Simulation summary

Q: What does DFT-HSE06 give for Al7Ti7GeBO28 [P1] (no spin)?
A: The calculated least direct gap is 5.31 eV and the density is 3.46 g/cm³.

Task: estimate the DFT-HSE06 result for orthorhombic Zn2GaO2(BO3) [Pbam].
Answer: calculated least direct gap 4.52 eV

Q: What does DFT-r2SCAN give for monoclinic CuTiVO6 [P2_1]?
A: The calculated least direct gap is 0.21 eV.

Task: estimate the DFT-HSE06 result for monoclinic Cd2CoTeO6 [P2_1/c].
Answer: calculated least direct gap 2.16 eV

Q: What does DFT-HSE06 give for orthorhombic InAl2N3 [Cmc2_1]?
A: The calculated least direct gap is 3.54 eV.

Q: What does DFT-HSE06 give for Mg2PdO4 [Cm]?
A: The calculated least direct gap is 2.15 eV and the calculated band gap with spin-orbit coupling is 1.90 eV.

Q: What does DFT-HSE06 give for orthorhombic Ge2SiSe4Br4 [P222_1]?
A: The calculated least direct gap is 2.78 eV.

Task: estimate the DFT-HSE06 result for cubic Cs3GdF6 [Ia-3].
Answer: calculated least direct gap 6.92 eV

Task: estimate the DFT-HSE06 result for monoclinic Li2CaLuMgAlN4 [P2_1/m].
Answer: calculated least direct gap 3.26 eV and calculated band gap with spin-orbit coupling 2.98 eV

Q: What does DFT-HSE06 give for rhombohedral Nd3AsSe3 [R3c] (remark: 4f levels left out)?
A: The calculated least direct gap is 1.31 eV and the calculated band gap with spin-orbit coupling is 1.21 eV.

Task: estimate the HSE06+D3 result for BAs [R3m].
Answer: calculated least direct gap 3.54 eV, calculated band gap with spin-orbit coupling 1.79 eV, density 5.41 g/cm³ and energy above competing phases -15 meV/atom
Measurements on BAs (F-43m) find a density of 5.22 g/cm³. Measurements on BAs (zinc blende, F-43m) find a smallest direct gap of 4.12 eV (300 K, spectroscopic ellipsometry). Measurements on BAs (zincblende, F-43m) find a band gap of 1.82 eV.

Q: What does DFT-HSE06 give for rhombohedral Ba3Sn2Te6 [R-3c]?
A: The calculated least direct gap is 1.45 eV, the calculated band gap with spin-orbit coupling is 1.30 eV, the density is 5.25 g/cm³ and the energy above competing phases is 28 meV/atom.

Task: estimate the DFT-HSE06 result for orthorhombic PbTiSnO6 [Pca2_1].
Answer: calculated least direct gap 2.68 eV

Task: estimate the DFT-HSE06 result for hexagonal GaRhO3 [P6_3/mmc].
Answer: calculated least direct gap 3.50 eV and calculated band gap with spin-orbit coupling 3.45 eV

Task: estimate the DFT-HSE06 result for orthorhombic LiInF4 [Pbcn].
Answer: calculated least direct gap 6.69 eV and calculated band gap with spin-orbit coupling 6.69 eV

Q: What does DFT-HSE06 give for rhombohedral Sr2Zr2V2O11 [R32]?
A: The calculated least direct gap is 4.30 eV and the calculated band gap with spin-orbit coupling is 4.28 eV.